DFT results

## monoclinic Ag₂HgSnS₂Se₂ [#8]
DFT-HSE06 results
calculated band gap: 0.7 eV

## Tl2Ga2SeTe3 [Fmm2]
DFT-HSE06 results
calculated band gap: 0.7 eV

## tetragonal Ca₂GaO₃Br [#129], under an applied pressure of 9 GPa
DFT-HSE06 results
calculated band gap: 5.1 eV

## triclinic C₇H₇BrN₂S [#2], under an applied pressure of 2 GPa
r2SCAN+D3(BJ) results
remark: doubtful: the cell isn't fully relaxed
calculated band gap: 3.4 eV

## Ba2ScNbO6 [Amm2], -4.5% biaxial strain in the (010) plane
DFT-HSE06 results
calculated band gap: 2.2 eV

## monoclinic ordered BaIrAl₃.₅In₀.₅ [#10]
DFT-HSE06 results
calculated band gap: 0.0 eV

## rhombohedral Cs₂Rb₂KCuAs₂ [#166]
r2SCAN+D4 results
calculated band gap: 0.9 eV

## Rb2Li2HfTe4 [C2/m]
DFT-HSE06 results
calculated band gap: 1.1 eV

## tetragonal Sc₃CoAg₂ [#123], +2.25% (001) biaxial strain
MS0 results
calculated band gap: 0.0 eV

## anatase-type zirconium dioxide
PBEsol+SOC results
calculated band gap: 3.9 eV
lab value: ZrO2 (phase not stated): band gap 5.7 eV (approximate)

## tetragonal Pb₂Cd₂SnS₅ [#107], +1% (110) biaxial strain
r2SCANh results
calculated band gap: 0.8 eV

## eriochalcite (H₄CuO₂Cl₂), under an applied pressure of 2.5 GPa
PBEsol0 results
calculated band gap: 4.0 eV

## ZrW4Se10 [P-3m1]
rVV10 results
calculated band gap: 0.0 eV

## FeCoPd4Ni10 [C2/m]
DFT-HSE06 results
calculated band gap: 0.0 eV

## Rb2Na3Br5 [C2/m], +1% uniaxial strain along [001]
DFT (LDA) results
calculated band gap: 3.6 eV

## orthorhombic TaWMo₄CuIr [#25], +3% biaxial strain in (010), no Poisson relaxation
HISS results
calculated band gap: 0.0 eV

## hexagonal HfPo [#194]
DFT-HSE06 results
calculated band gap: 0.0 eV

## tetragonal V₆MoFe [#123], +2.4% biaxial strain in (001), no Poisson relaxation
DFT-PBEsol results
calculated band gap: 0.0 eV

## triclinic C₄₀H₂₄S₂ [#2], under an applied pressure of 3 GPa
r2SCAN-L results
calculated band gap: 0.6 eV
lab value: C40H24S2 (P-1): optical gap 1.81 eV (film, UV-vis absorption onset)

## Mg5PdIn2 [I4/mmm], -1% biaxial strain in the (001) plane
DFT-HSE06 results
calculated band gap: 0.0 eV

## tetragonal Fe₄TiSi₃ [#123], +2% (001) biaxial strain
AM05 results
calculated band gap: 0.0 eV

## SrVF6 [R-3m]
DFT-HSE06 results
calculated band gap: 3.2 eV

## cubic CaWF₆ [#225]
DFT-r2SCAN results
calculated band gap: 0.0 eV

## monoclinic In₂GaPAs₂ [#6]
CAM-B3LYP results
calculated band gap: 3.0 eV